DFT results

According to PBE+U, Mn2Pb5BiO10 in I4/mmm has a cell volume per atom of 15.1 Å³/atom. According to DFT (r2SCAN), Au in Im-3m has a cell volume per atom of 17.7 Å³/atom. In experiments on Au (Fm-3m), the volume is 16.96 Å³/atom (diffraction). At the DFT (LDA) level, MgZn3O4 in Amm2 (+1.5% uniaxial strain along [001]) shows a cell volume per atom of 12.2 Å³/atom. According to PET-MAD-S 1.6 (machine-learned potential), Sn2CGe in R3m has a cell volume per atom of 21.9 Å³/atom. At the PET-MAD-S 1.6 (machine-learned potential) level, LiBO2 in P2_1/c (biaxial ε∥ = -1.5%, (001) plane) shows a cell volume per atom of 9.3 Å³/atom. Experiment gives unstrained LiBO2 (P21/c) a volume of 9.26 Å³/atom (diffraction). At the PET-OMAD-S (machine-learned potential) level, Cu5AuSn2 in Amm2 (biaxial ε∥ = +1%, (010) plane) shows a cell volume per atom of 14.8 Å³/atom. According to DFT-PBE, RhAl3 in Pm-3m (+1% uniaxial strain along [111]) has a cell volume per atom of 14.6 Å³/atom. According to PET-OMat-S+D3(BJ) (machine-learned potential), 2H-WSe2 in P6_3/mmc has a cell volume per atom of 20.0 Å³/atom. Experimentally, it has a volume of 20.26 Å³/atom (diffraction).